{"formula": "ThB4", "sg": "P4/mbm", "xc": "r2SCAN", "bulk modulus [GPa]": 204}
{"formula": "Ho2HfO2N2", "sg": "Pbam", "xc": "r2SCAN", "bulk modulus [GPa]": 189}
{"formula": "Pd6CeO8", "sg": "Immm", "xc": "r2SCAN", "bulk modulus [GPa]": 158}
{"formula": "BeAu2", "sg": "Pnnm", "xc": "r2SCAN", "bulk modulus [GPa]": 130}
{"formula": "α-SnSe", "xc": "r²SCAN+rVV10", "bulk modulus [GPa]": 32, "experiment": "bulk modulus 31.1 GPa (alpha-SnSe, GeS type, orthorhombic Pnma, synchrotron powder XRD in DAC)"}
{"formula": "Be5Pt", "sg": "F-43m", "xc": "r2SCAN", "bulk modulus [GPa]": 174}
{"formula": "InMg2SbTe2", "sg": "P6_3mc", "xc": "r²SCAN+rVV10", "bulk modulus [GPa]": 41}
{"formula": "BeCu6PdNi", "sg": "I4mm", "xc": "r2SCAN", "bulk modulus [GPa]": 171}
{"formula": "columbite Nb2CaO6", "xc": "r2SCAN", "bulk modulus [GPa]": 108}
{"formula": "BeZn4O5", "sg": "I-4", "xc": "r2SCAN", "bulk modulus [GPa]": 162}
{"formula": "Nb3Ge2", "sg": "P4/mbm", "xc": "r2SCAN", "bulk modulus [GPa]": 187}
{"formula": "Zr2YN3", "sg": "P4/nmm", "xc": "r2SCAN", "bulk modulus [GPa]": 222}
{"formula": "LiSb2S4", "sg": "Fd-3m", "xc": "r²SCAN+rVV10", "bulk modulus [GPa]": 44}
{"formula": "Sn2Bi4Pb5Te13", "sg": "P-1", "xc": "r2SCAN", "bulk modulus [GPa]": 28}
{"formula": "GaGeO3", "sg": "P-31m", "xc": "r2SCAN", "bulk modulus [GPa]": 139}
{"formula": "In3O2", "sg": "R-3m", "xc": "r2SCAN", "bulk modulus [GPa]": 62}
{"formula": "Al6Ni7SrO18", "sg": "P-1", "xc": "r²SCAN+U", "bulk modulus [GPa]": 180}
{"formula": "Cu2Co2Hf3Sb4", "sg": "P-4m2", "xc": "r2SCAN", "bulk modulus [GPa]": 118}
{"formula": "SnSr10RbSb9", "sg": "Iba2", "xc": "r²SCAN+rVV10", "bulk modulus [GPa]": 34}
{"formula": "ordered MnTe0.5S0.5", "sg": "Pmn2_1", "xc": "r²SCAN+rVV10", "bulk modulus [GPa]": 39}
{"formula": "Bi4Cd", "sg": "P2_1/c", "xc": "r²SCAN+rVV10", "bulk modulus [GPa]": 31}
{"formula": "BeLiP", "sg": "R3m", "xc": "r²SCAN+rVV10", "bulk modulus [GPa]": 80}
{"formula": "KScO2", "sg": "R-3m", "xc": "r2SCAN", "bulk modulus [GPa]": 109}
{"formula": "CaOs2O6", "sg": "P42/mnm", "xc": "r2SCAN", "bulk modulus [GPa]": 212}